r2SCAN+rVV10 gives InScSe2 [P6_3/mmc] an energy above competing phases of 32 meV/atom. r2SCAN+rVV10 predicts that the neutral Te vacancy in AlGeTe [R-3m] (Te-rich) has a formation energy of 3.16 eV. Meep, on r2SCAN+rVV10 with the gap of HSE06 predicts that AgGaP2S6 [C2] (gap: HSE06) has a mask's difference in best focus between two pitches of 9.7 nm and a contrast of the mask's dense lines of 99.5 %. r2SCAN predicts that CsGeRhS3Se [R-3] has a magnetic moment of 0.00 μB per atom. r2SCAN predicts that C26CuTi26 [Fm-3m] (spin-restricted) has a density of 4.91 g/cm³, a cohesive energy of 6.96 eV/atom and a states at Fermi level of 0.221 per eV per atom. r2SCAN predicts that the (21-30) surface of Zr2AlN [P63/mmc] has a surface energy of 1.86 J/m². r2SCAN+rVV10 predicts that In2IrO6 [P42/mnm] has a volume of 12.2 Å³ per atom. r2SCAN predicts that ordered CuInTe0.5S1.5 [C2] has a volume of 23.2 Å³ per atom. Experiment gives CdTe2 (Pa-3) a band gap of 1.08 eV (film, indirect gap). HSE06 gives CdTe2 [Pa-3] a calculated band gap of 1.07 eV. r2SCAN predicts that Mo8NaNi7O32 [P1] has a magnetic moment of 0.10 μB per atom. r2SCAN+rVV10 gives Ag3F7Hf [Cm] a formation energy of -2.51 eV per atom. r2SCAN predicts that Hf7Zr8WO32 [I-42m] (remark: the magnetic order is undecided) has a magnetic moment of 0.04 μB per atom. r2SCAN predicts that AlFeW9 [P4/nmm] has a shear modulus of 149 GPa and a Young's modulus of 377 GPa. r2SCAN gives Na3O6SbSr2 [Fddd] a formation energy of -2.21 eV per atom. r2SCAN predicts that the (001) facet of CaMg5MnO8 [Immm] has a surface energy of 0.91 J/m². r2SCAN predicts that the (100) facet of S5TeW3 [Pnma] has a surface energy of 0.03 J/m². r2SCAN predicts that ZrTa2B4Bi2 [Immm] has a magnetic moment of 0.00 μB per atom. r2SCAN+rVV10 gives FOSc [C2/m] a density of 3.11 g/cm³, an energy above competing phases of 116 meV/atom and a cohesive energy of 6.66 eV/atom. r2SCAN gives N9Sc8Th [P-31m] a density of 5.45 g/cm³, an energy above competing phases of 66 meV/atom, a cohesive energy of 6.58 eV/atom and a states at Fermi level of 0.11 per eV per atom. revTPSS predicts that Cr3GaW2 [P6_3/mmc] has a calculated band gap of 0.00 eV. r2SCAN predicts that the (10-1) facet of N16Zn23 [P1] has a surface energy of 1.05 J/m². r2SCAN+rVV10 predicts that AgAlMg2Te4 [I-42m] has a density of 4.53 g/cm³, an energy above competing phases of 6 meV/atom and a cohesive energy of 3.28 eV/atom. the study of a defect in DD-RSH-CAM (with r2SCAN+rVV10's lattice and size correction) predicts that a substitutional In impurity at the Sn site in Br5IrSn [P2_1] has a defect's donor level by DD-RSH-CAM, below the conduction-band bottom of 3.27 eV, a defect's acceptor level by DD-RSH-CAM, above the valence-band top of 1.65 eV and a defect's deepest level by DD-RSH-CAM, from the nearer band edge of 1.65 eV. r2SCAN+rVV10 predicts that IrLa2Si3 [P6/mmm] has a formation energy of -0.99 eV per atom. r2SCAN gives interstitial He in KTa7Nb2C9 [P4/mmm] a binding energy of one added He atom of -0.69 eV, a volume that one added He atom takes up of 1.1 Å³ and a change of the cell's net moment with one He atom added of 0.00 μB. HSE06 gives Au2O6Zn3 [Cccm] a calculated least direct gap of 2.65 eV and a calculated band gap with spin-orbit coupling of 2.64 eV. r2SCAN+rVV10 gives HoErOs4 [P63mc] a volume of 17.4 Å³ per atom. r2SCAN predicts that O4TiV [Pca2_1] has a bulk modulus of 175 GPa. r2SCAN gives AlAuPd6 [C2/m] a shear modulus of 42 GPa and a Young's modulus of 117 GPa. r2SCAN+rVV10 gives double perovskite BiO6Sr2Y a formation energy of -2.74 eV per atom. r2SCAN predicts that the (100) facet of B4LaW4 [P4_2/n] (remark: perhaps lowered by a distortion) has a surface energy of 2.39 J/m². r2SCAN gives BaCaGeO4 [Pnma] a magnetic moment of 0.00 μB per atom.